HSE06 gives Rb$_{2}$HfCl$_{4}$Br$_{2}$ (space group I4/m) a volume of 33.5 Å³/atom.
PBEsol predicts that Ti$_{3}$Mo$_{2}$Si$_{2}$C$_{7}$ (space group R3m) has a volume of 12.0 Å³/atom.
r2SCAN+D3(BJ)-ATM predicts that In$_{4}$BP$_{5}$ (space group R3m) has a volume of 22.8 Å³/atom.
PET-MAD-S 1.6 (machine-learned potential) predicts that InAl$_{3}$P$_{2}$SbAs (space group Amm2) (pressurized to 3 GPa) has a volume of 23.4 Å³/atom.
MACE-MPA-0 (machine-learned potential) predicts that CeNiGe3 (space group Fmm2) has a volume of 18.5 Å³/atom.
N12 predicts that Zr$_{3}$V$_{3}$C$_{2}$N$_{4}$ (space group P3m1) has a volume of 10.2 Å³/atom.
PET-OMat-S (machine-learned potential) predicts that ZrNiCu$_{4}$ (space group F-43m) has a volume of 13.3 Å³/atom.
GFN1-xTB (tight binding) gives boron nitride (space group P-6m2) a volume of 9.3 Å³/atom. In the lab, BN (F-43m) shows a volume of 5.91 Å³/atom (diffraction).